First-principles data

C10H10Br2N2Pd in C2/m was studied in r2SCAN+SOC (remark: doubtful: it includes the strain energy of another functional's geometry), where its formation energy equals -0.1 eV/atom.

PtFe6Mn in #25 (keeping the MnFe6Ni lattice) was studied in r2SCAN meta-GGA, where its mean distance to the nearest neighbour equals 2.442 Å and its mean distance from the Pt site to its 8 nearest neighbours equals 2.531 Å.

Cd2Pb2SSe3 in #160 was studied in DFT (PBEsol), where its volume equals 31 Å³/atom.

Within MGGAC, Mo3VS7Se in #8 is found to have a density of states within about 0.4 eV of the Fermi level of 0.278 states/eV per atom.

In2CaSiO6 in #9 was studied in SevenNet-l3i5 (machine-learned potential), where its volume equals 14 Å³/atom.

Within r2SCAN meta-GGA, Zr2TiCo3Cu6 in Fmmm (+1.6% biaxial strain in the (001) plane, other dimensions held) is found to have a density of states within about 0.4 eV of the Fermi level of 0.387 states/eV per atom, an energy relative to the unstrained cell of 7.182 meV/atom and a mean in-plane stress, positive in tension of 5.296 GPa.

Ti2HfLuN4 in #10 was studied in r2SCAN meta-GGA, where its volume equals 11 Å³/atom.

Within vdW-DF2, SnSe2 in #166 is found to have a volume of 31 Å³/atom. Experimentally, SnSe2 (P-3m1) has a volume of 25.73 Å³/atom (diffraction).

Within r2SCAN+D3(BJ)-ATM, C8H6S2 in P21/c is found to have a volume of 12 Å³/atom. As measured, it has a volume of 11.00 Å³/atom (100 K, diffraction).

NbTaPb4O9 in #158 was studied in HSE06 hybrid DFT, where its calculated smallest direct gap equals 3.362 eV.

CaNiO2 in P4/mmm (at 12 GPa) was studied in HSE06 hybrid DFT, where its largest spin moment on one atom equals 0.000 μB.

NiCoTi2Si2 in #160 (+3% isotropic strain within the (0001) plane) was studied in TM (remark: doubtful: the average over energy may be far from the value at the Fermi level itself, and can even change the other way), where its density of states within about 0.2 eV of the Fermi level equals 0.758 states/eV per atom.

CaCu5-type Ni5La was studied in DFT (PBEsol), where its magnetic moment equals 0.2 μB/atom.

In4NaI5 in #166 was studied in PBEsol0 (remark: without LO-TO splitting), where its highest zone-center phonon equals 143 cm-1.

Within DFT (PBEsol), Cs6OS2 in #164 (at 0.5 GPa) is found to have an onset of strong absorption (10 per μm) of 2.822 eV, a reflectance at 589 nm of 17.69 %, a refractive index at 589 nm of 2.452, an extinction coefficient at 589 nm of 0.000, a refractive index at 193 nm of 1.511 and an extinction coefficient at 193 nm of 0.843.

Mo2HfSi3C6 in #156 was studied in PET-OMat-S (machine-learned potential), where its lowest optical phonon at the zone centre (negative if imaginary) equals 39.96 cm⁻¹.

Within MACE-MPA-0 (machine-learned potential), GaZnSiN3 in #9 is found to have a volume of 11 Å³/atom.

Within rVV10, C8H8N2O2 in #15 (at 1.5 GPa) (remark: doubtful) is found to have a hole mass (harmonic mean over directions) of 3.112 m_e.

GaNBr in #12 was studied in HSE06 hybrid DFT, where its electron effective mass equals 0.47 m_e.

A 2D sheet of CuCl2 (in-plane uniaxial ε = -2.4%, ⊥ shortest lattice translation) was studied in r2SCAN meta-GGA (remark: doubtful: the run may have ended in a false, metastable or unconverged electronic or spin state), where its work function equals 6.7 eV.

Pd2Au3In3 in P-62m was studied in r2SCAN meta-GGA, where its lattice constant a equals 7.245 Å, its lattice constant c equals 3.252 Å, its density equals 12.90 g/cm³ and its mean distance to the nearest neighbour equals 2.786 Å.

Rh6CoTa in #123 was studied in SevenNet-l3i5 (machine-learned potential), where its formation energy equals -0.3 eV/atom.

Within GAM, InFe6Ge in #123 is found to have a volume of 13 Å³/atom.

Within PBEsol+DMFT, Ni9Os2As in #123 is found to have a largest lasting moment of a d shell in the paramagnet of 0.153 μB, a largest instantaneous moment of a d shell of 1.066 μB and a mass enhancement of the quasiparticles of 1.374.